Computed values

1. VCl3 [R-3, rhombohedral], double counting: following, kelvin: 600: PBEsol+DMFT at 600 K, paramagnetic Eg (DMFT, paramagnetic) 0.5 eV, maximum persistent local magnetic moment along one axis in the paramagnetic state (DMFT) 2.0 μB [experimental value: VCl3 (R-3): band gap 2.08 eV (film, 1 layer, 4.3 K, scanning tunnelling spectroscopy)]
2. B1 MnO, double counting: following, kelvin: 600: PBEsol+DMFT at 600 K, paramagnetic Eg (DMFT, paramagnetic) 3.0 eV, maximum persistent local magnetic moment along one axis in the paramagnetic state (DMFT) 4.8 μB, maximum DMFT instantaneous local moment √⟨m_z²⟩ 4.85 μB [experimental value: MnO (Fm-3m): band gap 3.6 eV]
3. KNiMn3O8 [R-3m, rhombohedral], double counting: following, kelvin: 600: PBEsol+DMFT at 600 K, paramagnetic Eg (DMFT, paramagnetic) 0.0 eV, maximum persistent local magnetic moment along one axis in the paramagnetic state (DMFT) 2.9 μB, maximum DMFT instantaneous local moment √⟨m_z²⟩ 3.12 μB
4. SrCoO2 [Cmcm, orthorhombic], double counting: following, kelvin: 600: PBEsol+DMFT at 600 K, paramagnetic Eg (DMFT, paramagnetic) 3.4 eV, maximum persistent local magnetic moment along one axis in the paramagnetic state (DMFT) 2.8 μB, maximum DMFT instantaneous local moment √⟨m_z²⟩ 2.87 μB
5. MnV2O4 [I41/a], double counting: following, kelvin: 600: PBEsol+DMFT at 600 K, paramagnetic Eg (DMFT, paramagnetic) 0.8 eV, maximum persistent local magnetic moment along one axis in the paramagnetic state (DMFT) 4.8 μB, maximum DMFT instantaneous local moment √⟨m_z²⟩ 4.84 μB
6. CsFeNbSe4 [I-4, tetragonal], double counting: following, kelvin: 600: PBEsol+DMFT at 600 K, paramagnetic Eg (DMFT, paramagnetic) 1.1 eV, maximum persistent local magnetic moment along one axis in the paramagnetic state (DMFT) 3.7 μB, maximum DMFT instantaneous local moment √⟨m_z²⟩ 3.81 μB
7. BaVS3 [Cmc21], double counting: following, kelvin: 600: PBEsol+DMFT at 600 K, paramagnetic Eg (DMFT, paramagnetic) 0.0 eV, m*/m_band (DMFT) 2.8, coefficient of the T-linear electronic heat capacity per formula unit in DMFT 33.9 mJ/(mol K²), maximum persistent local magnetic moment along one axis in the paramagnetic state (DMFT) 0.9 μB, maximum DMFT instantaneous local moment √⟨m_z²⟩ 1.85 μB
8. NaMnRuBr6 [P312, trigonal], double counting: following, kelvin: 600: PBEsol+DMFT at 600 K, paramagnetic Eg (DMFT, paramagnetic) 0.4 eV, maximum persistent local magnetic moment along one axis in the paramagnetic state (DMFT) 4.8 μB, maximum DMFT instantaneous local moment √⟨m_z²⟩ 4.84 μB
9. LuCrO3 [Pnma], double counting: following, kelvin: 600: PBEsol+DMFT at 600 K, paramagnetic Eg (DMFT, paramagnetic) 2.7 eV, maximum persistent local magnetic moment along one axis in the paramagnetic state (DMFT) 2.9 μB, maximum DMFT instantaneous local moment √⟨m_z²⟩ 3.04 μB
10. β-MnO2 [P42/mnm], double counting: following, kelvin: 600: PBEsol+DMFT at 600 K, paramagnetic Eg (DMFT, paramagnetic) 1.6 eV, maximum persistent local magnetic moment along one axis in the paramagnetic state (DMFT) 2.9 μB, maximum DMFT instantaneous local moment √⟨m_z²⟩ 3.12 μB [experimental value: MnO2 (β, P42/mnm): band gap 0.26 eV]